[r²SCAN] Pb3BiNiNb3O13 (space group Pc, No. 7): formation enthalpy = -2.1 eV atom⁻¹
[r²SCAN] In5ZrO6(OH)6 (space group P1): crystal density = 5.80 g/cm^3, E_coh = 4.46 eV atom⁻¹, N(EF) = 0.058 per eV per atom
[r²SCAN+U] (001)-oriented MgNi3O4 surface (space group I4/mmm, No. 139): specific surface energy = 1.1 J/m²
[r²SCAN] Al2TaO4N (space group Pnma, No. 62): crystal density = 6.05 g/cm^3, formation energy with respect to competing phases = 91 meV per atom, E_coh = 6.71 eV atom⁻¹
[r²SCAN] Ni4Si (space group I4/m, No. 87): G = 70 GPa, Young's modulus = 191 GPa
[r²SCAN+rVV10] NaAsSe2 (space group Cc, No. 9): average volume per atom = 26 Å^3/atom; vs experimental value: NaAsSe2 (Pc): volume 25.47 Å³/atom (100 K, diffraction)
[r²SCAN+U] LaCu2O4 (space group C2/m, No. 12): formation energy with respect to competing phases = 40 meV per atom
[HSE] Ca2Sn3O8 (space group C2/m, No. 12): calculated direct gap Eg^dir = 4.60 eV, calculated Eg (with SOC) = 4.33 eV
[HSE] KAs8O12(AsF6) (space group Pmmm, No. 47): calculated band-gap energy = 5.3 eV
[r²SCAN+rVV10] tolbachite (CuCl2): crystal density = 3.51 g/cm^3, formation energy with respect to competing phases = -157 meV per atom, E_coh = 3.06 eV atom⁻¹; vs experimental value: density 3.4 g/cm³ (tolbachite), cohesive energy 192.4 kcal/mol (298 K)
[HSE] Sm3O3(PO4) (space group P21/c) (remark: 4f levels left out): calculated band-gap energy = 5.5 eV
[r²SCAN] (100)-oriented monoclinic GaAlO3 surface (space group C2/m, No. 12): specific surface energy = 0.8 J/m²
[r²SCAN+rVV10] CdBeS2 (space group I-42d, No. 122): calculated band-gap energy = 3.0 eV
[r²SCAN] BeAl2Se4 (space group Fd-3m, No. 227): frequency increase Δω of the highest Raman mode on a linear contraction of 1% = 27.6 cm⁻¹
[Boltzmann equation in PET-MAD, on a structure that the potential relaxed and DFT didn't] rutile HfO2, temperature: 300, grain: 20: average lattice thermal conductivity at room temperature for a grain size of 20 nm (BTE, machine-learning potential) = 9.02 W m-1 K-1
[HSE06, on the structure from r²SCAN, of the electrons alone, at long wavelengths] Gd2CuTiO6 (space group P2_1/m, No. 11): refractive index n = 2.203, Δn = 0.072